{"compound": "MgZn2O3", "space_group": "Immm", "method": "r2SCAN", "mean atomic volume [Å^3/atom]": 10}
{"compound": "BaCu2TiTe3Se", "space_group": "P1", "method": "rev-vdW-DF2", "remark": "doubtful", "me* [m_e]": 0.97}
{"compound": "In3Al2P3As2", "space_group": "Imm2", "method": "LDA", "E_form [eV/atom]": -0.3}
{"compound": "CdZn2STe2", "space_group": "I-4m2", "system": "+3% uniaxial strain along [001], other dimensions held", "method": "Stillinger-Weber (force field)", "remark": "without LO-TO splitting", "top zone-centre optical mode [cm⁻¹]": 397}
{"compound": "B2NP", "space_group": "Pmc21", "method": "PBEsol", "E_form [eV/atom]": -0.5}
{"compound": "HfSiO4", "space_group": "I-4m2", "expt.": "HfSiO4 (I41/amd): volume = 10.73 Å³/atom (diffraction)", "method": "PBEsol", "mean atomic volume [Å^3/atom]": 11}
{"compound": "BaFe2PAs", "space_group": "I4mm", "method": "HSE06", "DOS within ~0.2 eV of EF [states/eV per atom]": 0.293, "Voigt–Reuss–Hill shear modulus [GPa]": 57.59, "E_VRH [GPa]": 142.6, "elastic tensor component C11 [GPa]": 212.2, "elastic tensor component C12 [GPa]": 32.57, "elastic tensor component C13 [GPa]": 64.46}
{"compound": "sodium thallium niobium oxide Na2TlNbO4", "space_group": "I-42m", "method": "MACE-MPA-0 (machine-learned potential)", "remark": "doubtful: it relaxed to a cell whose proportions differ from the given one's by over 8%", "elastic tensor component C44 [GPa]": 6.64, "νH": 0.394, "polycrystalline longitudinal elastic wave velocity vl [km s⁻¹]": 2.718, "vt (polycrystal) [km s⁻¹]": 1.137, "θD from elastic constants [K]": 146.1}
{"compound": "calcium palladium gold phosphide Ca2PdAuP2", "space_group": "P-6m2", "method": "SCAN", "mean atomic volume [Å^3/atom]": 20}
{"compound": "GeSiO4", "space_group": "Cmmm", "system": "[001], [100] shear strain component = +3%", "method": "vdW-DF-cx", "strain energy per atom [meV per atom]": 5.121, "stress in shear [GPa]": 6.180}
{"compound": "rhenium vanadium boride ReVB2", "space_group": "Amm2", "method": "HSEsol", "remark": "without LO-TO splitting", "top zone-centre optical mode [cm⁻¹]": 771}
{"compound": "YScSn", "space_group": "P4/nmm", "method": "r2SCAN", "ab-plane electron-phonon resistivity at 300 K [μΩ cm]": 54.30, "ρc (phonon-limited, 300 K) [μΩ cm]": 66.10, "electron-phonon coupling constant λ": 0.223, "electron mean free path (EMFP) at 300 K [nm]": 5.518}